- monoclinic ZrTi<sub>2</sub>SnS<sub>8</sub> (P2/m), Sb-on-Sn substitution, 1 out of 4: r2SCAN+D3(BJ) lattice parameter a 6.173 Å, lattice parameter b 3.537 Å, cell parameter along the c axis 11.62 Å, ⟨d⟩ from the doped site to its 6 NNs 2.540 Å, change in average atomic volume 0.137 %
- tetragonal CoPt<sub>3</sub> (P4/mmm): PBEsol D(E) averaged from about 0.2 eV below to about 0.2 eV above E<sub>F</sub> 1.145 states/eV per atom, average Fermi velocity 3.786 10⁵ m/s, spin polarization ratio near the Fermi energy -16.96 %, G<sub>VRH</sub> 102.6 GPa, Young's modulus (Voigt–Reuss–Hill average) 273.2 GPa, elastic constant C<sub>11</sub> 469.1 GPa
- cubic perovskite caesium manganese chloride, neutral Cs vacancy, 40-atom simulation cell: r²SCAN (remark: doubtful) total spin moment m<sub>s</sub> of the cell 0.001 μB, maximum local spin moment 4.383 μB
- (010) triclinic ordered Cd<sub>0.6</sub>Hg<sub>0.4</sub>S<sub>0.2</sub>Te<sub>0.8</sub> surface (P1), 9.0 Å thick: vdW-DF2 theoretical VBM–CBM gap 0.9 eV
- AuCuSeS3 (P21/m), (001) surface, 7.6 Å film: HSE03+SOC theoretical E<sub>g</sub> (direct) 1.718 eV
- orthorhombic ordered Cd<sub>0.5</sub>Zn<sub>0.5</sub>Se (Pmn2<sub>1</sub>), neutral Cd vacancy, 32-atom simulation cell: HSE06 (remark: doubtful: the moment doesn't fit the electron count, so bands are partly filled on this k-mesh) theoretical largest gap near E<sub>F</sub> 1.482 eV, theoretical highest occupied to lowest unoccupied eigenvalue gap 0.000 eV, total spin moment m<sub>s</sub> of the cell 1.503 μB, maximum local spin moment 0.229 μB; vs lab value: undoped Cd0.5Zn0.5Se (alloy, F-43m): band gap = 2.1 eV (experimental value quoted from Adachi's 2009 compilation)
- Ag2HgGeS3Se (Cm), (010) surface, 4.0 Å film: r²SCAN surface energy per unit area 0.4 J/m2
- Sr4O3F2 (C2/m), (001) surface, 15.3 Å film: HSE06 theoretical VBM–CBM gap 4.5 eV
- tetragonal MgSc<sub>2</sub>Ru<sub>4</sub>Al (P4/mmm), Sn-on-Al substitution, 1 out of 4: AM05 D(E) averaged from about 0.4 eV below to about 0.4 eV above E<sub>F</sub> 1.024 states/eV per atom
- (001) tetragonal NaMgSb surface (P4/nmm), 7.6 Å thick: HSE06@PBE theoretical E<sub>g</sub> (direct) 1.831 eV
- Ti6Al2C, (111) film, about 14 Å thick (on the ordered crystal's own axes), with Cd for the outermost Al: r²SCAN D(E) averaged from about 0.2 eV below to about 0.2 eV above E<sub>F</sub> 0.826 states/eV per atom, spin polarization ratio near the Fermi energy -11.78 %, maximum local spin moment 0.478 μB
- cubic NiAlPb (F-43m): LDA D(E) averaged from about 0.4 eV below to about 0.4 eV above E<sub>F</sub> 0.373 states/eV per atom
- double perovskite MgLa<sub>2</sub>GeO<sub>6</sub>, Ba-on-La substitution, 1 out of 6: r²SCAN lattice parameter a 5.542 Å, cell parameter along the c axis 13.43 Å, ⟨d⟩ from the doped site to its 3 NNs 2.651 Å, change in average atomic volume 1.493 %
- (010) monoclinic Au<sub>2</sub>SnBi<sub>2</sub> surface (P2<sub>1</sub>/m), 6.5 Å thick: r2SCAN+SOC work function φ 4.2 eV
- (100) orthorhombic BaYb<sub>2</sub>NiO<sub>5</sub> surface (Immm), 3.7 Å thick: LDA (remark: doubtful) work function φ 4.2 eV
- C (Fd-3m), Cl substituting for C, 1 in 54: WC (remark: doubtful: it includes the strain energy of another functional's geometry) substitution energy E<sub>sub</sub> 14.6 eV
- (110) orthorhombic UAu<sub>2</sub>Al<sub>2</sub> surface (Cmme), 4.3 Å thick: PBEsol+SOC (remark: not the ground state) work function φ 4.2 eV
- Ta2Pd4Au3 (C2/m): LDA D(E) averaged from about 0.2 eV below to about 0.2 eV above E<sub>F</sub> 0.337 states/eV per atom
- rock-salt neptunium monosulfide: PBEsol+D4 mean atomic volume 19 Å^3/atom
- monoclinic copper metagermanate (P2<sub>1</sub>/c): PBEsol mean atomic volume 10 Å^3/atom; vs lab value: CuGeO3 (Pmma): volume = 11.98 Å³/atom (diffraction)
- In2Ga2Al3As7 (Cm): HSE06 theoretical largest gap near E<sub>F</sub> 1.139 eV, theoretical highest occupied to lowest unoccupied eigenvalue gap 1.139 eV
- tetragonal HfZrCN (P4mm), neutral N vacancy (next to 2 Hf and 4 Zr), 48-atom simulation cell: vdW-DF3-opt1 D(E) averaged from about 0.4 eV below to about 0.4 eV above E<sub>F</sub> 0.234 states/eV per atom
- Zr3AgZn2 (P4/mmm), neutral Zr vacancy (8-fold site), 24-atom cell, from the pure elements: r2SCAN+SOC (remark: doubtful: it includes the strain energy of another functional's geometry) defect formation energy 2.0 eV
- triclinic In<sub>3</sub>Bi<sub>3</sub>Se<sub>3</sub>S<sub>5</sub> (P1): PET-OMAD-S (machine-learned potential) mean atomic volume 28 Å^3/atom
- (101) tetragonal TiHg surface (P4/mmm), 14.4 Å thick: MVS (remark: doubtful) magnetization M 0.6 μ_B/atom
- RuRh2Pd (P4/mmm), (110) surface, 7.6 Å film: r²SCAN work function φ 5.0 eV
- hexagonal bismuth selenide bromide (P6<sub>3</sub>mc), free-standing 2D crystal, 3-layer stack: HSE12 (remark: doubtful) E<sub>vac</sub> − E<sub>CBM</sub> 5.5 eV
- tetragonal MgPdAu<sub>6</sub> (I4/mmm): PET-OMAD-S (machine-learned potential) G<sub>VRH</sub> 34.29 GPa, Young's modulus (Voigt–Reuss–Hill average) 95.57 GPa, elastic constant C<sub>11</sub> 184.1 GPa, elastic constant C<sub>12</sub> 135.3 GPa, elastic constant C<sub>13</sub> 131.9 GPa, elastic constant C<sub>33</sub> 180.0 GPa
- tetragonal Y<sub>3</sub>Ru<sub>2</sub>Ni (P4/mmm): HSE06 D(E) averaged from about 0.4 eV below to about 0.4 eV above E<sub>F</sub> 0.362 states/eV per atom
- (010) monoclinic CdSn<sub>5</sub>Se<sub>6</sub> surface (C2/m), 12.5 Å thick: HISS E<sub>vac</sub> − E<sub>VBM</sub> 5.1 eV
- tetragonal ScNi<sub>4</sub>As<sub>2</sub> (P4<sub>2</sub>/mnm): LDA D(E) averaged from about 0.4 eV below to about 0.4 eV above E<sub>F</sub> 0.735 states/eV per atom
- rhombohedral Mn<sub>3</sub>Co<sub>3</sub>Si<sub>2</sub> (R3m): r²SCAN mean atomic volume 12 Å^3/atom